{"compound": "W2Co2CuAl3", "space_group": "No. 47", "system": "at 8 GPa", "method": "DFT-PBEsol", "cell volume per atom [Å^3/atom]": 12.6}
{"compound": "cementite (Fe3C)", "space_group": "No. 62", "system": "+2% [001] uniaxial strain", "expt.": "unstrained Fe3C (Pnma): volume 9.66 Å³/atom (40 K, diffraction)", "method": "SevenNet-0 (machine-learned potential)", "cell volume per atom [Å^3/atom]": 9.6}
{"compound": "thiospinel CoNi2S4", "system": "+1% isotropic strain within the (100) plane", "method": "PET-MAD-S 1.6 (machine-learned potential)", "cell volume per atom [Å^3/atom]": 14.6}
{"compound": "MnSiN2", "space_group": "No. 33", "system": "FM", "expt.": "MnSiN2 (Pna21): volume 10.89 Å³/atom (diffraction)", "method": "DFT-r2SCAN", "cell volume per atom [Å^3/atom]": 10.9}
{"compound": "Ge2SiC", "space_group": "P-6m2", "method": "r2SCAN+rVV10", "cell volume per atom [Å^3/atom]": 22.2}
{"compound": "ErNi4Au", "space_group": "F-43m", "method": "MACE-MPA-0 (machine-learned potential)", "cell volume per atom [Å^3/atom]": 14.0}
{"compound": "TaNb3N4", "space_group": "No. 5", "system": "C2-ordered, unlike-pair fraction 38%", "method": "PET-OMat-S (machine-learned potential)", "cell volume per atom [Å^3/atom]": 11.1}
{"compound": "SiGe", "space_group": "No. 38", "method": "DFT-r2SCAN", "cell volume per atom [Å^3/atom]": 21.5}
{"compound": "ZrTaTi6Si8", "space_group": "No. 25", "system": "at 12 GPa", "method": "DFT-PBEsol", "cell volume per atom [Å^3/atom]": 13.7}
{"compound": "HgPbBi2", "space_group": "No. 156", "method": "DFT-PBEsol", "cell volume per atom [Å^3/atom]": 38.6}
{"compound": "SI", "space_group": "No. 41", "method": "DFT (LDA)", "remark": "doubtful: it relaxed to a cell whose proportions differ from the given one's by over 8%", "cell volume per atom [Å^3/atom]": 28.4}
{"compound": "Al2PAs", "space_group": "No. 160", "method": "PET-OMat-S+D3(BJ) (machine-learned potential)", "cell volume per atom [Å^3/atom]": 21.5}
{"compound": "Ni4Hg3Sn3", "space_group": "No. 10", "method": "DFT-PBE", "cell volume per atom [Å^3/atom]": 18.5}
{"compound": "Sn2CTe6", "space_group": "No. 21", "method": "DFT-r2SCAN", "cell volume per atom [Å^3/atom]": 43.8}
{"compound": "BiGa4AlN6", "space_group": "No. 156", "method": "PET-MAD-S 1.6 (machine-learned potential)", "cell volume per atom [Å^3/atom]": 12.5}
{"compound": "NiIn4", "space_group": "No. 139", "method": "DFT-PBE", "cell volume per atom [Å^3/atom]": 22.5}
{"compound": "PbCdS2", "space_group": "No. 156", "system": "at 0.5 GPa", "method": "DFT-PBE", "cell volume per atom [Å^3/atom]": 30.3}
{"compound": "defect chalcopyrite CdIn2Te4", "space_group": "No. 82", "system": "+1.6% [001] uniaxial strain", "expt.": "unstrained CdIn2Te4 (I-4): volume 34.10 Å³/atom (diffraction)", "method": "DFT-r2SCAN", "cell volume per atom [Å^3/atom]": 36.5}
{"compound": "Sc2AlN3", "space_group": "No. 12", "system": "-1.5% [100] uniaxial strain", "method": "PET-MAD-S 1.6+D3(BJ) (machine-learned potential)", "cell volume per atom [Å^3/atom]": 10.1}
{"compound": "Cu2NiO3", "space_group": "No. 131", "system": "+1.2% [110] uniaxial strain", "method": "DFT (LDA)", "cell volume per atom [Å^3/atom]": 10.0}
{"compound": "BaCdSb2", "space_group": "No. 139", "system": "-3% isotropic strain within the (001) plane", "method": "DFT-r2SCAN", "cell volume per atom [Å^3/atom]": 31.3}
{"compound": "AlAsSe2Te2", "space_group": "No. 187", "method": "PBE+D3(BJ)", "cell volume per atom [Å^3/atom]": 23.4}
{"compound": "Mn3Co6Ga2Si", "space_group": "No. 139", "method": "DFT-PBEsol", "cell volume per atom [Å^3/atom]": 11.0}
{"compound": "MoNi", "space_group": "No. 166", "method": "DFT-PBEsol", "cell volume per atom [Å^3/atom]": 13.0}
{"compound": "Ta2WMo2", "space_group": "No. 69", "method": "DFT-PBEsol", "cell volume per atom [Å^3/atom]": 16.3}
{"compound": "Zn2SnGeO6", "space_group": "No. 146", "method": "MACE-MPA-0+D3(BJ) (machine-learned potential)", "cell volume per atom [Å^3/atom]": 10.9}
{"compound": "MgI2", "space_group": "No. 166", "system": "+3% isotropic strain within the (0001) plane", "expt.": "unstrained MgI2 (P-3m1): volume 34.18 Å³/atom (150 K, diffraction)", "method": "DFT (LDA)", "cell volume per atom [Å^3/atom]": 33.6}
{"compound": "TiMo3Te8", "space_group": "No. 187", "method": "optB88-vdW", "cell volume per atom [Å^3/atom]": 27.9}
{"compound": "AlBN2", "space_group": "P3m1", "method": "SevenNet-l3i5 (machine-learned potential)", "cell volume per atom [Å^3/atom]": 8.3}
{"compound": "HgPb2", "space_group": "I4/mcm", "method": "DFT-r2SCAN", "cell volume per atom [Å^3/atom]": 29.2}
{"compound": "Co2InSb", "space_group": "No. 12", "system": "-1.5% isotropic strain within the (100) plane", "method": "DFT-PBEsol", "cell volume per atom [Å^3/atom]": 15.7}
{"compound": "Re2SeTe3", "space_group": "No. 156", "method": "rev-vdW-DF2", "cell volume per atom [Å^3/atom]": 24.4}